First-principles data

Within r²SCAN, Co5Si [Pmmn] is found to have a bulk modulus B of 192 GPa.

rhombohedral Li2ZrTeO6 [R3, no. 146] was studied in r2SCAN+rVV10, where its bulk modulus B equals 137 GPa.

rhombohedral boron subphosphide [R-3m, no. 166] was studied in r²SCAN, where its bulk modulus B equals 207 GPa. In the lab, it shows a bulk modulus of 192 GPa (rhombohedral, alpha-boron related, powder, 300 K, synchrotron X-ray diffraction in diamond anvil cell).

monoclinic Mn4FeC2 [C2, no. 5] was studied in r²SCAN, where its bulk modulus B equals 130 GPa.

hexagonal LaNi3Ge2 [P6_3/mmc, no. 194] was studied in r²SCAN, where its bulk modulus B equals 126 GPa.

rhombohedral KPt2Se3 [R-3m, no. 166] was studied in r2SCAN+rVV10, where its bulk modulus B equals 35 GPa.

triclinic LaBN2 [P-1, no. 2] was studied in r2SCAN+rVV10, where its bulk modulus B equals 133 GPa.

hexagonal Ca2CuZn2P3 [P6_3/mmc, no. 194] was studied in r²SCAN, where its bulk modulus B equals 77 GPa.

Within r²SCAN, Sr4Ti3O10 [I4/mmm] is found to have a bulk modulus B of 163 GPa.

rhombohedral platinum monoboride [R-3m, no. 166] was studied in r2SCAN+D4, where its bulk modulus B equals 213 GPa.

HfNbC2 [R-3m] was studied in r²SCAN, where its bulk modulus B equals 280 GPa.

RbInO [C2/m] was studied in r2SCAN+rVV10, where its bulk modulus B equals 28 GPa.

Within r²SCAN, rhombohedral Ti11RhB24 [R-3m, no. 166] is found to have a bulk modulus B of 259 GPa.

Within r²SCAN, tetragonal K4Nb3O10 [I4/mmm, no. 139] is found to have a bulk modulus B of 114 GPa.

Within r²SCAN, tetragonal Li4TaO5 [I4/m, no. 87] is found to have a bulk modulus B of 92 GPa.

YCu6Si2 [I4/mmm] was studied in r²SCAN, where its bulk modulus B equals 136 GPa.

Within GGA-PBEsol, Mn16Rh15AgSi16 [Cm] is found to have a bulk modulus B of 163 GPa.

monoclinic Ca2Mn3O8 [C2/m, no. 12] was studied in r2SCAN+U, where its bulk modulus B equals 144 GPa. Experimentally, it has a bulk modulus of 136.8 GPa (monoclinic layered, 290 K, high-pressure neutron powder diffraction).

tetragonal YAg2 [I4/mmm, no. 139] was studied in r²SCAN, where its bulk modulus B equals 83 GPa.

Ac4N3 [R-3m] was studied in r2SCAN+D4, where its bulk modulus B equals 68 GPa.

Within r2SCAN+U, monoclinic CoIn11Mo12O48 [Cm, no. 8] is found to have a bulk modulus B of 195 GPa.

Within GGA-PBEsol, tetragonal BaMg4Si3 [P4/mmm, no. 123] is found to have a bulk modulus B of 55 GPa.

scheelite-type silver pertechnetate [I4_1/a, no. 88] was studied in r²SCAN, where its bulk modulus B equals 50 GPa.

CsTmCdTe3 [Cmcm] was studied in r2SCAN+rVV10, where its bulk modulus B equals 23 GPa.

Within r2SCAN+rVV10, orthorhombic Nd3S2Br5 [Pnma, no. 62] is found to have a bulk modulus B of 51 GPa.

pyrochlore calcium pyroantimonate was studied in r2SCAN+rVV10, where its bulk modulus B equals 167 GPa. Experiment gives Ca2Sb2O7 (Imma) a bulk modulus of 154.6 GPa (295 K, high-pressure X-ray diffraction to 9.23 GPa).

Within r2SCAN+rVV10, tetragonal Nb4O5 [P4_2/nmc, no. 137] is found to have a bulk modulus B of 252 GPa.

orthorhombic ordered Zr0.25Ti0.75N [Cmmm, no. 65] was studied in r²SCAN, where its bulk modulus B equals 282 GPa.

Within r2SCAN+rVV10, monoclinic Na2GeS3 [P2_1/c, no. 14] is found to have a bulk modulus B of 23 GPa.

Within r²SCAN, tetragonal BeAl2GeN4 [I-42m, no. 121] is found to have a bulk modulus B of 206 GPa.

Within r2SCAN+rVV10, tetragonal silver orthosilicate [P4_2/n, no. 86] is found to have a bulk modulus B of 78 GPa.

orthorhombic Ca2In2O5 [Pnma, no. 62] was studied in r²SCAN, where its bulk modulus B equals 109 GPa.